Computed values

HSEsol predicts that orthorhombic InGa₆As₅Sb₂ [Imm2, No. 44] ((001) biaxial strain, ε = +1%) has a calculated E_g (direct) of 0.554 eV, an energy relative to the unstrained structure of 1.676 meV/atom and a mean in-plane normal stress in the tension-positive convention of 1.077 GPa.
HSE06+D3(BJ) gives 1T-ZrSe2 [P-3m1] a calculated E_g (direct) of 1.803 eV. Experiment gives it a smallest direct gap of 1.61 eV.